{"compound": "CdGe2CuO4", "space_group": "P4mm", "system": "at 1 GPa", "method": "LAK", "density of states N(E) averaged over approximately E_F ± 0.2 eV [states/eV per atom]": 0.129}
{"compound": "Sr2Ga3Al5 intermetallic", "space_group": "P2", "system": "-3.6% [001] uniaxial strain", "method": "PBE+D3(BJ)", "density of states N(E) averaged over approximately E_F ± 0.2 eV [states/eV per atom]": 0.230}
{"compound": "V2CN", "space_group": "P-3m1", "system": "+1% [0001] uniaxial strain", "method": "PBEsol", "density of states N(E) averaged over approximately E_F ± 0.2 eV [states/eV per atom]": 0.839, "spin polarization near E_F [%]": -7.64, "highest spin moment of any atom [μ_B]": 0.240, "E(ε) − E(0) [meV/atom]": 1.795, "uniaxial stress (tension positive) [GPa]": 6.389}
{"compound": "BiRuTi2O6", "space_group": "R3", "method": "PBE", "density of states N(E) averaged over approximately E_F ± 0.2 eV [states/eV per atom]": 0.362}
{"compound": "IrCoAl4", "space_group": "Cmmm", "system": "+1.5% uniaxial strain along [100]", "method": "r2SCAN", "density of states N(E) averaged over approximately E_F ± 0.2 eV [states/eV per atom]": 0.352}
{"compound": "AuNiPdIn intermetallic", "space_group": "P3m1", "method": "PBEsol", "remark": "doubtful", "density of states N(E) averaged over approximately E_F ± 0.2 eV [states/eV per atom]": 0.862, "mean Fermi speed [10⁵ m/s]": 3.247}
{"compound": "tantalum niobium vanadium carbide (TaNbVC2)", "space_group": "R3m", "system": "+1.5% [0001] uniaxial strain", "method": "RPBE+SOC", "density of states N(E) averaged over approximately E_F ± 0.2 eV [states/eV per atom]": 0.418}
{"compound": "niobium platinum telluride (NbPt2Te6)", "space_group": "C2/m", "method": "r2SCAN", "density of states N(E) averaged over approximately E_F ± 0.2 eV [states/eV per atom]": 0.659}
{"compound": "LuGa3 intermetallic", "space_group": "Pm-3m", "system": "+4.5% [111] uniaxial strain", "method": "optB88-vdW", "density of states N(E) averaged over approximately E_F ± 0.2 eV [states/eV per atom]": 0.384, "mean Fermi speed [10⁵ m/s]": 7.628, "E(ε) − E(0) [meV/atom]": 11.14, "uniaxial stress (tension positive) [GPa]": 3.630}
{"compound": "ReSnS3Se", "space_group": "P3m1", "system": "uniaxial ε_[0001] = +2.4%, ε_⊥ = 0", "method": "PBE+D3(BJ)", "density of states N(E) averaged over approximately E_F ± 0.2 eV [states/eV per atom]": 0.502, "E(ε) − E(0) [meV/atom]": 1.255, "uniaxial stress (tension positive) [GPa]": 0.980}
{"compound": "beta′-ZnAg", "method": "PBE+D3", "density of states N(E) averaged over approximately E_F ± 0.2 eV [states/eV per atom]": 0.246, "mean Fermi speed [10⁵ m/s]": 14.05, "C11 [GPa]": 82.07, "C12 [GPa]": 87.44, "C44 [GPa]": 50.29, "lab value": "C11 = 101.9 GPa (ultrasonic pulse-echo data of Matsuo 1980), C44 = 54.8 GPa (ultrasonic pulse-echo data of Matsuo 1980)"}
{"compound": "1H-AlCaSi", "system": "+1.5% (0001) biaxial strain", "method": "PW91", "density of states N(E) averaged over approximately E_F ± 0.2 eV [states/eV per atom]": 0.346, "mean Fermi speed [10⁵ m/s]": 6.581}
{"compound": "L10 PdPt", "method": "r2SCAN", "density of states N(E) averaged over approximately E_F ± 0.2 eV [states/eV per atom]": 1.782, "mean Fermi speed [10⁵ m/s]": 3.345}
{"compound": "IrAuAg2 intermetallic", "space_group": "Pmm2", "method": "LAK", "density of states N(E) averaged over approximately E_F ± 0.2 eV [states/eV per atom]": 0.697}
{"compound": "B2 AlNi", "space_group": "Pm-3m", "system": "-1.5% (001) biaxial strain", "method": "PBE", "density of states N(E) averaged over approximately E_F ± 0.2 eV [states/eV per atom]": 0.415, "mean Fermi speed [10⁵ m/s]": 7.260}
{"compound": "bismuth telluride (BiTe)", "space_group": "P63/mmc", "system": "relaxed from the NiAs structure type", "method": "LDA", "density of states N(E) averaged over approximately E_F ± 0.2 eV [states/eV per atom]": 0.603}
{"compound": "ReNbS2Se2", "space_group": "P-6m2", "system": "-3% (0001) biaxial strain", "method": "r2SCAN+D3(BJ)", "density of states N(E) averaged over approximately E_F ± 0.2 eV [states/eV per atom]": 0.767, "E(ε) − E(0) [meV/atom]": 28.23, "average in-plane stress (tensile positive) [GPa]": -7.655}
{"compound": "Pt4Mn3Al", "space_group": "Im-3m", "system": "on the lattice of Ni4Mn3Al", "method": "optB88-vdW", "density of states N(E) averaged over approximately E_F ± 0.2 eV [states/eV per atom]": 1.030, "spin polarization near E_F [%]": -39.96, "highest spin moment of any atom [μ_B]": 3.254}
{"compound": "scandium cobalt carbide (Sc3CoC4)", "space_group": "Immm", "system": "-3% [100] uniaxial strain", "method": "PBEsol", "density of states N(E) averaged over approximately E_F ± 0.2 eV [states/eV per atom]": 0.389, "E(ε) − E(0) [meV/atom]": 8.123, "uniaxial stress (tension positive) [GPa]": -7.782}
{"compound": "Ga2NP", "space_group": "P-6m2", "method": "PBE+D4", "remark": "doubtful", "density of states N(E) averaged over approximately E_F ± 0.2 eV [states/eV per atom]": 0.070}
{"compound": "MoPBr", "space_group": "P-6m2", "system": "at p = 3 GPa", "method": "PBE+D3(BJ)", "density of states N(E) averaged over approximately E_F ± 0.2 eV [states/eV per atom]": 0.821}
{"compound": "Ag2AuIn3Sn2 intermetallic", "space_group": "Pm", "method": "TPSS", "density of states N(E) averaged over approximately E_F ± 0.2 eV [states/eV per atom]": 0.347}
{"compound": "NiPd intermetallic", "space_group": "R-3m", "method": "PBEsol", "density of states N(E) averaged over approximately E_F ± 0.2 eV [states/eV per atom]": 1.581, "mean Fermi speed [10⁵ m/s]": 2.648, "spin polarization near E_F [%]": -65.95, "highest spin moment of any atom [μ_B]": 0.772}
{"compound": "Ni3Fe", "space_group": "I4/mmm", "system": "+1.2% biaxial strain in the (001) plane", "method": "PBEsol", "density of states N(E) averaged over approximately E_F ± 0.2 eV [states/eV per atom]": 0.994, "mean Fermi speed [10⁵ m/s]": 2.410, "spin polarization near E_F [%]": -67.26, "highest spin moment of any atom [μ_B]": 2.754, "E(ε) − E(0) [meV/atom]": 2.425, "average in-plane stress (tensile positive) [GPa]": 3.048, "lab value": "unstrained Ni3Fe (Cu3Au type (L1_2), Pm-3m): ordered moment = 2.97 μB (for Fe, 298 K, neutron diffraction and magnetization)"}